{"compound": "rhombohedral GeSe", "space_group": "R3m", "method": "DFT-LDA", "calculated band-gap energy [eV]": 0.27, "experiment": "GeSe (orthorhombic, Pnma): band gap 1.1 eV (indirect)"}
{"compound": "calcium gold arsenide (CaAuAs)", "space_group": "P6₃/mmc", "method": "HSE06 hybrid DFT", "calculated band-gap energy [eV]": 0.00}
{"compound": "intermetallic Ba₂Sn", "space_group": "Pnma", "method": "GGA-PBEsol", "calculated band-gap energy [eV]": 0.00}
{"compound": "hafnium titanium nitride (HfTiN₂)", "space_group": "C2", "method": "GGA-PBE", "calculated band-gap energy [eV]": 0.00}
{"compound": "barium tin titanium oxide (Ba₂SnTiO₆)", "space_group": "P4/mmm", "system": "on the lattice of Pb2SnTiO6", "method": "GGA-PBE", "remark": "doubtful", "calculated band-gap energy [eV]": 2.63}
{"compound": "Mg2SiGeO6", "space_group": "Cm", "method": "HSE03", "calculated band-gap energy [eV]": 5.12}
{"compound": "ferroelectric TaLiO₃", "space_group": "R3c", "method": "GGA-PBEsol", "calculated band-gap energy [eV]": 3.70, "experiment": "band gap 4.7 eV"}
{"compound": "Cd₂Pb₈S₅Te₅", "space_group": "Cm", "system": "-1% uniaxial strain along [100]", "method": "HSE06@PBE", "calculated band-gap energy [eV]": 1.15}
{"compound": "rubidium lanthanum sulfide (RbLaS₂)", "space_group": "R-3m", "method": "HSE06@PBE", "calculated band-gap energy [eV]": 3.55, "experiment": "RbLaS2 (R-3m): band gap 3.84 eV (doped, band edge in photoluminescence excitation)"}
{"compound": "SnGe10Si", "space_group": "Pm", "method": "GGA-PBE", "calculated band-gap energy [eV]": 0.00}
{"compound": "Al₄TeSe₂S", "space_group": "P3m1", "method": "HSE06@PBE", "calculated band-gap energy [eV]": 1.24}
{"compound": "SnSi₄Ge₅", "space_group": "I-4", "system": "-0.5% uniaxial strain along [001]", "method": "GFN1-xTB (tight binding)", "calculated band-gap energy [eV]": 0.38}